First-principles data

When Mg2Zn3O5 in Imm2 is calculated with SevenNet-0 (machine-learned potential), the bulk modulus is 123 GPa. We ran PBEsol on BeZn2SSe2 in P3m1 and found that its bulk modulus is 72 GPa. When FeCoB2 in Cc is calculated with MACE-MPA-0 (machine-learned potential), the bulk modulus is 260 GPa. We ran rev-vdW-DF2 on litharge (lead monoxide) and found that its bulk modulus is 28 GPa. Experimentally, it has a bulk modulus of 23.1 GPa (powder, high-pressure X-ray diffraction). We ran PET-OMAD-S (machine-learned potential) on Al3Sn in P63/mmc and found that its bulk modulus is 63 GPa. When ScNiBi in F-43m (in the ScNiSb lattice) is calculated with r2SCAN, the bulk modulus is 132 GPa. When Ti4VCN4 in R3m is calculated with GFN1-xTB (tight binding), the bulk modulus is 239 GPa. We ran MACE-MPA-0 (machine-learned potential) on W3Ag in P2/m and found that its bulk modulus is 229 GPa.